Simulation summary

* Zr2Ti2Te3Se5, 2D slab: DFT-r2SCAN (remark: doubtful: it includes the strain energy of another functional's geometry) formation energy -1.2 eV/atom
* TiSSe, chlorine substitutional on sulfur (Cl_S) in a sheet, site fraction 1/12: DFT-PBEsol lattice constant a 3.412 Å, height between the outermost atoms 3.029 Å, mean distance from the doped site to its 3 nearest neighbours 2.527 Å, change in area per atom -0.136 %
* NbWSe4 (P-6m2), antimony substitutional on tungsten (Sb_W), site fraction 1/4: MACE-MPA-0 (machine-learned potential) (remark: doubtful: it includes the strain energy of another functional's geometry) substitution energy 2.7 eV
* ferric antimonate (I4_1md): CHGNet 0.3.0 (machine-learned potential) (remark: without LO-TO splitting) highest zone-center phonon 666 cm-1
* Si3GeC4 (P-43m), antimony substitutional on germanium (Sb_Ge), site fraction 1/4: r2SCAN+rVV10 (remark: doubtful: it includes the strain energy of another functional's geometry) substitution energy 3.3 eV
* Sn2Pb2SeS3 (P4/mmm): DFT-r2SCAN (remark: doubtful: it includes the strain energy of another functional's geometry) energy of mixing from Pb4SeS3 and Sn4SeS3 in the Pm-3m structure 11.18 meV/atom
* SnSi5 (Cm): DFT-PBE density 3.174 g/cm³, mean distance to the nearest neighbour 2.401 Å, mean distance from Sn to its 4 nearest neighbours 2.594 Å
* Sn2GeSiO8 (Cmm2), Sb substituting for Sn (site 2 of 2), 1 in 4: DFT (LDA) substitution energy 2.4 eV
* MgCdZnO3 (P3m1): r2SCAN0+D4 computed widest gap near the Fermi level 2.220 eV, computed gap between filled and empty levels 2.220 eV
* ZrTiAl2Sb2 (F222), arsenic substitutional on antimony (As_Sb), 8.33% As doping: DFT-r2SCAN density of states within about 0.4 eV of the Fermi level 0.422 states/eV per atom
* Mg3Cd (P63/mmc), (0001) surface, 10.1 Å film: DFT-PBEsol work function 3.9 eV
* yttrium orthoniobate (P2_1), (100) facet, film thickness 10.4 Å: DFT-r2SCAN ionization potential 7.1 eV
* MgZnSe2 (R3m): MACE-MPA-0+D3(BJ) (machine-learned potential) formation energy -1.0 eV/atom
* CdZn4O5 (Cm), neutral zinc vacancy (V_Zn) (site 3 of 4), supercell of 30 atoms: DFT (LDA) (remark: doubtful: the moment doesn't fit the electron count, so bands are partly filled on this k-mesh) net spin moment of the cell 1.784 μB, largest spin moment on one atom 0.397 μB
* InBP2 (P3m1), (11-20) facet, film thickness 5.5 Å: DFT-PBE work function 4.9 eV
* tetragonal bismuth(III) oxyiodide (P4/nmm), 2D slab, 1 monolayer: rev-vdW-DF2 ionization potential 6.4 eV
* elemental sodium (R-3m): LAK density of states within about 0.4 eV of the Fermi level 0.440 states/eV per atom
* Sn2SiGeSe2S6, 2D slab: GLLB-SC computed band gap 1.2 eV
* ditantalum pentoxide (Cmmm), neutral oxygen vacancy (V_O) (site 1 of 3), 28-atom simulation cell, -1% equibiaxial strain parallel to (001): DFT-PBEsol (remark: doubtful: the moment doesn't fit the electron count, so bands are partly filled on this k-mesh) net spin moment of the cell 1.186 μB, largest spin moment on one atom 0.255 μB
* B2 GdCd, (110) facet, film thickness 21.0 Å: DFT-r2SCAN magnetic moment 4.0 μB/atom
* Zr2BC (R-3m): DFT-PBE lowest optical phonon at the zone centre (negative if imaginary) 186.5 cm⁻¹
* MnP-type platinum monosilicide, (001) facet, film thickness 5.9 Å: DFT-PBEsol work function 4.7 eV [experiment: PtSi (Pnma): work function = 4.97 eV]
* MoAlB MAB phase (Cmcm): DFT-PBEsol formation energy -0.5 eV/atom [experiment: formation enthalpy = -132 kJ/mol (layered orthorhombic MoAlB, ceramic, 298 K, thermal analysis and calorimetry with literature data for MoB and Al)]
* Sc3GaN4 (R-3m), mercury substitutional on gallium (Hg_Ga), site fraction 1/4: MACE-MPA-0 (machine-learned potential) substitution energy 3.8 eV
* Pb2AlTaO6 (Fm-3m): DFT-r2SCAN highest zone-centre vibration of the computed cell 832.9 cm⁻¹, Poisson's ratio (Hill average) 0.277, longitudinal speed of sound in a polycrystal 5.744 km/s, transverse speed of sound in a polycrystal 3.191 km/s, elastic Debye temperature 461.2 K
* Ga2TeSe (P3m1), 2D slab, thickness of 4 layers: PBE+D3(BJ) cleavage energy 0.3 J/m2
* LiInF4 (Pbcn): SevenNet-0+D3(BJ) (machine-learned potential) volume 12 Å³/atom [experiment: volume = 11.54 Å³/atom (diffraction)]
* TaNbP2 (Imm2), (010) surface, 5.0 Å film: DFT-PBE work function 4.6 eV
* hcp Al (P63/mmc), (11-20) surface, 5.7 Å film: DFT-PBE density of states within about 0.2 eV of the Fermi level 0.478 states/eV per atom
* ZrMoN2 (P-6m2): MACE-MPA-0 (machine-learned potential) (remark: doubtful: it relaxed to a cell whose proportions differ from the given one's by over 8%; without LO-TO splitting) highest zone-center phonon 461 cm-1
* B2NP (R3m), (11-20) facet, film thickness 4.3 Å: optB88-vdW (remark: doubtful: it includes the strain energy of another functional's geometry) surface energy 1.1 J/m2
* K3Na3B2S6 (P-1), antimony substitutional on sulfur (Sb_S) (site 2 of 3), site fraction 1/12: DFT-PBEsol computed widest gap near the Fermi level 1.160 eV, computed gap between filled and empty levels 0.440 eV